Hf2Si (space group I4/mcm, No. 140) (uniaxially strained by +2% along [110]) was studied in PBEsol (remark: without LO-TO splitting), where its highest zone-center phonon equals 355 cm⁻¹. SrZn4Si3 (space group P4/mmm, No. 123) was studied in mBEEF, where its density of states within about 0.2 eV of the Fermi level equals 0.211 states/eV per atom. CdZn3S4 (space group R3m, No. 160) (external pressure of 1.5 GPa) was studied in OFR2, where its computed smallest direct gap equals 1.737 eV. In experiments on Cd0.25Zn0.75S (alloy, P63mc), the band gap is 3.2 eV (film, optical absorption). SrPbN2 (space group I-42d) was studied in r2SCAN, where its hole mass (harmonic mean over directions) equals 0.565 m_e. Within BEEF-vdW, Zn4S2SeTe (space group P3m1, No. 156) is found to have a volume of 23.7 Å³ per atom. K4H3F (space group I4/mmm, No. 139) was studied in r2SCAN+D3(BJ), where its lowest optical phonon at the zone centre (negative if imaginary) equals 87.44 cm⁻¹, its mean electronic relative permittivity equals 2.424, its long-wavelength refractive index (mean over directions) equals 1.557 and its birefringence (extraordinary less ordinary index) equals -0.001. Within HSE06, Sr2NiAgSi6 (space group Amm2) is found to have a computed band gap of 0.00 eV. Within r2SCAN+SOC, Ba2PbF6 (space group Immm, No. 71) is found to have a hole mass (harmonic mean over directions) of 3.041 m_e.